Simulation summary

white tin (Sn) by GGA-PBEsol → intrinsic resistivity at 300 K 9.8 μΩ·cm [experiment: resistivity = 11.5 μΩ cm (polycrystal, 273 K, handbook value)]
TiRu in Pm$\bar{3}$m, at the lattice parameters of RuAl by GGA-PBEsol → intrinsic resistivity at 300 K 4.1 μΩ·cm
face-centered cubic Ag, (001) biaxial strain, ε = +0.75% by r²SCAN → intrinsic resistivity at 300 K 1.8 μΩ·cm [experiment: unstrained Ag (fcc, Fm-3m): resistivity = 1.6 μΩ cm (293 K)]
gamma-MoC, at 15 gigapascals by GGA-PBEsol → intrinsic resistivity at 300 K 6.5 μΩ·cm [experiment: MoC (hexagonal) at ambient pressure: resistivity = 50 μΩ cm]
TiNb$_{2}$C$_{3}$ in P$\bar{3}$m1 by r²SCAN → intrinsic resistivity at 300 K 22.9 μΩ·cm
TaTiGe2Si2 in F222, on the lattice of HfTiGe2Si2 by GGA-PBEsol → intrinsic resistivity at 300 K 20.1 μΩ·cm
B1 TaC, (001) biaxial strain, ε = -0.8% by r²SCAN → intrinsic resistivity at 300 K 18.3 μΩ·cm [experiment: unstrained TaC (fcc, Fm-3m): resistivity = 30 μΩ cm (293 K)]
AlB2-type ZrB2 in P6/mmm by r²SCAN → intrinsic resistivity at 300 K 5.2 μΩ·cm [experiment: resistivity = 9.2 μΩ cm (AlB2 type, 293 K)]